First-principles data

| compound | symmetry | system | method | remark | calculated smallest direct gap [eV] | observed |
|---|---|---|---|---|---|---|
| calcium fluoride (CaF₂) | Fm3̄m | -1.5% axial strain in the [110] direction | PBE0@PBE | - | 10.51 | unstrained CaF2 (fluorite, Fm-3m): smallest direct gap 11.7 eV (single crystal, Γ15-Γ1 interband transition, above exciton peak, reflection spectra) |
| ordered MoSe₀.₅S₁.₅ | - | 2D sheet, uniaxial Δa/a0 = +0.8%, with a the shortest lattice vector | PW91 | - | 1.704 | - |
| SnGe₂Te₃ | Cm | under biaxial strain of -3% in the (100) plane, other dimensions fixed | HSE06@PBE | - | 0.209 | - |
| Sc₂GaN₃ | I4/mmm | - | GGA-PBEsol | - | 0.377 | - |
| ordered Mg₀.₂₅Zn₀.₇₅S | P3m1 | - | LDA (VWN) | - | 2.145 | Mg0.25Zn0.75S (alloy, P63mc): band gap 3.95 eV (film, 300 K, optical transmission) |
| zinc metatitanate (ZnTiO₃) | R3c | fixed ZnZrO₃ cell | GGA-PBEsol | - | 3.196 | unstrained ZnTiO3 (R-3): band gap 3.1 eV |
| C₂Si | P3m1 | biaxially strained by -1.2% in the (0001) plane | HSE06@PBE | - | 4.155 | - |
| InAl₂N₃ | P3m1 | +3% axial strain in the [112̄0] direction | DFT-LDA | - | 1.194 | - |
| MgZnO2 | P-4m2 | +1.8% shear strain between [100] and [001] | GGA-PBE | - | 2.144 | MgZnO2 (alloy, P63mc): band gap 4.5 eV (film) |
| Rb₂SnO₂ | P2₁2₁2₁ | - | PBE0@PBE | - | 3.780 | - |
| zinc-blende aluminium phosphide | - | - | WC | doubtful: the result may owe much to the strain of another method's geometry | 2.970 | smallest direct gap 3.55 eV (300 K) |
| GST124 (GeSb₂Te₄) | - | 2D sheet, uniaxially strained by +4% along a shortest lattice vector, transverse dimensions unchanged | HSE | doubtful: the step to a band edge, which was taken from another method's bands, may not hold here | 0.519 | - |
| lithium chloride (LiCl) | P6₃/mmc | - | WC | - | 5.998 | LiCl (rock-salt, Fm-3m): band gap 9.5 eV (approximate) |
| Janus SnSSe | P3m1 | +1.2% axial strain in the [112̄0] direction | GW (G₀W₀@PBE) | - | 1.671 | - |
| Li₂TaAsO₆ | P4/m | - | HSE | - | 3.068 | - |
| K₂BiAsSnS₆ | P3 | biaxially strained by +1% in the (0001) plane | r²SCAN | - | 1.745 | - |